First-principles data

## LaCu2Ga3 (P6/mmm), +0.8% biaxial strain in the (10-10) plane
PET-OMat-S (machine-learned potential) results
energy relative to the unstrained cell: 1.074 meV/atom
mean in-plane stress, positive in tension: 1.241 GPa

## WC-type RuB
r²SCAN results
lattice constant a: 2.858 Å
lattice constant c: 2.844 Å
density: 9.237 g/cm³
mean distance to the nearest neighbour: 2.178 Å
shortest distance from Ru to another atom: 2.178 Å
experimental value: a = 2.852, c = 2.855 Å (WC type)

## Cd2AuAg (Fm-3m)
LDA+SOC results
volume: 17.6 Å³ per atom
experimental value: volume = 18.35 Å³/atom (diffraction)

## Cs2RbK3TeS2Se3 (P1)
PET-MAD-S 1.6 (machine-learned potential) results
transverse speed of sound in a polycrystal: 1.565 km/s
elastic Debye temperature: 153.0 K

## YWN3 (Pm), -1.2% biaxial strain in the (001) plane
B1WC results
calculated smallest direct gap: 1.803 eV

## Mo7Ag (P4/mmm)
r²SCAN results
formation energy: 0.27 eV per atom

## Au2In2CuSb (R3m)
PET-OMat-S (machine-learned potential) results
volume: 23.2 Å³ per atom

## Pd4Si (Cmmm)
GGA-PBEsol results
remark: without LO-TO splitting
highest zone-center phonon frequency: 366 cm⁻¹